Computed values

Compound  Space group  Case  Theory  Remark  Result  experiment
FeCd₂Ag  P4/mmm, tetragonal  +3% (001) biaxial strain, out-of-plane dimension fixed  PBEsol  -  lowest optical-branch frequency at the BZ center (negative for an imaginary mode) 72.26 cm⁻¹  -
Sr2AuAg  P4/mmm  -  LDA  -  DOS within ~0.2 eV of E_F 0.654 states/eV per atom; average band velocity magnitude at E_F 5.592 10⁵ m/s  -
HfTaCSb  P6₃mc, hexagonal  using the HfZrCSb cell parameters  r2SCAN+rVV10  -  DOS within ~0.2 eV of E_F 0.396 states/eV per atom  -
ZnHfO₃  R3c, rhombohedral  -  r2SCAN+D3(BJ)  -  hole effective mass (harmonic mean over directions) 2.806 m_e  -
Ba2MgSeO6  Fm-3m  -  PET-OMat-S (machine-learned potential)  without LO-TO splitting  ω_max(Γ) 629 cm⁻¹  -
Pb₂AlNbO₆  Fm3̄m, cubic  strained +2.4% in shear between [001] and [110]  PBEsol0  -  computed band gap 4.5 eV  -
Al₄AuCu  I422, tetragonal  -  r2SCAN  -  lowest optical-branch frequency at the BZ center (negative for an imaginary mode) 86.31 cm⁻¹  -
CaF2  Fm-3m  -  PET-OMAD-S (machine-learned potential)  -  average κ_L at 300 K 8.867 W/m·K; orientation-averaged phonon thermal conductivity at 300 K for isotopically pure material 8.911 W/m·K  thermal conductivity = 9.7 W/(m K) (295 K, two-strip method)